When monoclinic Cr5TlSe8 (#12) is calculated with PBE0, the volume is 22 Å³ per atom. When Cr5TlSe8 (C2/m) is measured, the volume is 20.76 Å³/atom (diffraction).